1. Sc3Ru2Ir (P4/mmm): PBEsol E_f -0.68 eV/atom
2. zircon-type lutetium orthovanadate (#141), Sc-for-Lu substitution (Sc_Lu), 1 out of 8: DD-r2SCANH theoretical widest band gap in the vicinity of the Fermi level 5.409 eV, theoretical E_LUMO − E_HOMO 5.409 eV [expt.: undoped LuVO4 (I41/amd): band gap 3.76 eV (optical absorption)]